Simulation summary

r2SCAN+rVV10 run on Co-doped polar orthorhombic ZrO2 (Pca2₁) with Co on 9.38% of cation sites and charge-compensating vacancies on 4.69% of O sites, stress-free, one quasi-random Zr29Co3O61 cell (remark: not checked against measurements) finished: lattice constant a = 5.236 Å, lattice constant b = 5.051 Å, lattice constant c = 5.106 Å
PBEsol run on La-doped polar orthorhombic HfO2 (Pca2₁) with La on 12.5% of cation sites and charge-compensating vacancies on 3.12% of O sites, (001) film at -2% biaxial strain, one quasi-random Hf28La4O62 cell (remark: not checked against measurements; the polar phase is strongly distorted) finished: lattice constant a = 5.156 Å, lattice constant b = 4.989 Å, lattice constant c = 5.217 Å
r²SCAN run on PtTiSi (space group Pnma), axes b < a < c finished: lattice constant a = 6.352 Å, lattice constant b = 3.792 Å, lattice constant c = 7.348 Å; vs expt.: a = 6.336, b = 3.802, c = 7.337 Å (powder XRD, on the paper's own axes)
PBEsol run on layered hexagonal (held flat) Al0.75Sc0.25N with Zn on 4.17% of the cation sites and O on 4.17% of the anion sites, stress-free, one quasi-random Al34Sc12Zn2N46O2 cell (remark: not checked against measurements) finished: lattice constant a = 3.404 Å, lattice constant c = 4.260 Å
r2SCAN+rVV10 run on h-BN-like layered hexagonal ZnO (layers held flat), clamped to the wurtzite phase's (0001) plane at -3% biaxial strain (remark: not checked against measurements) finished: lattice constant a = 3.129 Å, lattice constant c = 5.077 Å
PBEsol run on oxygen-deficient ferroelectric o-phase HfO2 (Pca2_1), uncompensated, O-site vacancy fraction 3.12%, (111) film at +2% biaxial strain, Hf32O62 cell (remark: not checked against measurements) finished: lattice constant a = 5.273 Å, lattice constant b = 5.059 Å, lattice constant c = 5.055 Å
HSE06 run on Sr-Hf co-doped wurtzite AlN with 25% Sr and 25% Hf on the cation sites, stress-free, one quasi-random Al24Sr12Hf12N48 cell (remark: not checked against measurements) finished: lattice constant a = 3.457 Å, lattice constant c = 5.270 Å
r2SCAN+rVV10 run on perovskite phase of CaHfO3, (001) film at +2% biaxial strain, space group P21/m, pseudocubic axes a ≤ b (remark: not checked against measurements) finished: lattice constant a = 4.056 Å, lattice constant b = 4.056 Å, lattice constant c = 3.935 Å, volume per formula unit = 64.70 Å³, mean bond angle at the anions that join octahedra = 147.0 degrees, largest deviation of a cell angle from 90° = 1.9 degrees
r2SCAN+rVV10 run on Mg-Mo co-doped h-BN-like AlN (12.5% Mg, 4.17% Mo of cation sites), constrained to be planar, stress-free, one quasi-random Al40Mg6Mo2N48 cell (remark: not checked against measurements) finished: lattice constant a = 3.327 Å, lattice constant c = 4.199 Å
r2SCAN+rVV10 run on In-substituted Al0.75Sc0.25N in the rocksalt structure (In cation-site fraction 16.7%), stress-free, one quasi-random Al28Sc12In8N48 cell (remark: not checked against measurements) finished: lattice constant a = 4.283 Å
r2SCAN+rVV10 run on La-doped polar orthorhombic HfO2 (Pca2₁) with La on 6.25% of cation sites and charge-compensating vacancies on 1.56% of O sites, (111) film at -3% biaxial strain, one quasi-random Hf30La2O63 cell (remark: not checked against measurements) finished: lattice constant a = 5.198 Å, lattice constant b = 5.001 Å, lattice constant c = 5.065 Å
PBEsol run on polar orthorhombic (Pca21) Hf0.5Zr0.5O2 with Ge on 6.25% of the cation sites, (001) film at +2% biaxial strain, one quasi-random Hf15Zr15Ge2O64 cell (remark: not checked against measurements) finished: lattice constant a = 5.372 Å, lattice constant b = 5.115 Å, lattice constant c = 4.988 Å